First-principles data

Li2MgTi3O8 (P2_13) by r²SCAN → rigidity modulus 65 GPa, tensile modulus 166 GPa
AgZn2AlO4 (I-42m) by r²SCAN → rigidity modulus 33 GPa, tensile modulus 92 GPa
MgZnPN3 (Cc) by r²SCAN+rVV10 → rigidity modulus 97 GPa, tensile modulus 247 GPa
Ga2S3 (Imm2) by r²SCAN+rVV10 → rigidity modulus 11 GPa, tensile modulus 28 GPa
V5O12 (C2) by r²SCAN+U → rigidity modulus 55 GPa, tensile modulus 143 GPa
ZrIr2Zn (P4/mmm) by r²SCAN → rigidity modulus 84 GPa, tensile modulus 222 GPa
GeV2MoO10 (P-1) by r²SCAN+U → rigidity modulus 42 GPa, tensile modulus 101 GPa
triiron silicide (Pm-3n) by r²SCAN → rigidity modulus 103 GPa, tensile modulus 259 GPa [experiment: Fe3Si (Fm-3m): shear modulus = 88 GPa (experimental value quoted from Rausch and Kayser), Young's modulus = 200 GPa (polycrystal, 293 K, flexural resonance)]
Ti9W2O24 (C2) by r²SCAN+rVV10 → rigidity modulus 62 GPa, tensile modulus 161 GPa
GdBi17Te17Se18S (P1) by r²SCAN+rVV10 → rigidity modulus 12 GPa, tensile modulus 31 GPa
LiY4AlSi2 (Pmm2) by r²SCAN → rigidity modulus 37 GPa, tensile modulus 94 GPa
La3Pd20Ge6 (Fm-3m) by PBEsol → rigidity modulus 34 GPa, tensile modulus 94 GPa
CsSc8Te10 (Pmm2) by r²SCAN → rigidity modulus 17 GPa, tensile modulus 43 GPa
LiPtRhO4 (Imma) by r²SCAN → rigidity modulus 55 GPa, tensile modulus 144 GPa
alpha-Zn2V2O7 (C2/c) by r²SCAN+rVV10 → rigidity modulus 32 GPa, tensile modulus 81 GPa
Mn3Fe4Co9 (Pm-3m) by r²SCAN → rigidity modulus 121 GPa, tensile modulus 302 GPa
Zr6ON6 (R3m) by r²SCAN → rigidity modulus 124 GPa, tensile modulus 317 GPa
MgHgSn2P4 (I-4) by r²SCAN+rVV10 → rigidity modulus 30 GPa, tensile modulus 79 GPa
Ba8Al10O5(BO3)12 (P-1) by r²SCAN → rigidity modulus 37 GPa, tensile modulus 95 GPa
Ca3GeSe3S (R3m) by r²SCAN+rVV10 → rigidity modulus 31 GPa, tensile modulus 78 GPa
tetragonal lithium indium oxide by PBEsol → rigidity modulus 57 GPa, tensile modulus 143 GPa
PdSiSe (Pca2_1) by r²SCAN+rVV10 → rigidity modulus 63 GPa, tensile modulus 161 GPa
body-centered cubic molybdenum by r²SCAN → rigidity modulus 127 GPa, tensile modulus 330 GPa [experiment: shear modulus = 122 GPa (bcc), Young's modulus = 324 GPa (wire)]
CsHf4ON5 (R-3m) by r²SCAN+rVV10 → rigidity modulus 45 GPa, tensile modulus 117 GPa
NaLiTlMgSbSe4 (P63mc) by r²SCAN → rigidity modulus 19 GPa, tensile modulus 49 GPa
Co2GaSb (C2/m) by r²SCAN → rigidity modulus 82 GPa, tensile modulus 207 GPa
LiGa2Al3O8 (P4_332) by r²SCAN → rigidity modulus 117 GPa, tensile modulus 296 GPa
Sr2Pt2In (C2/c) by r²SCAN+rVV10 → rigidity modulus 31 GPa, tensile modulus 82 GPa
CsTa9W4GaBi4 (Pmmm) by r²SCAN → rigidity modulus 33 GPa, tensile modulus 86 GPa
Lu4Hf2C5 (C2/m) by r²SCAN → rigidity modulus 101 GPa, tensile modulus 241 GPa
Sc4Ge7Cl (Cmcm) by r²SCAN+rVV10 → rigidity modulus 55 GPa, tensile modulus 135 GPa
Ba5P3 (R-3m) by r²SCAN+rVV10 → rigidity modulus 6 GPa, tensile modulus 16 GPa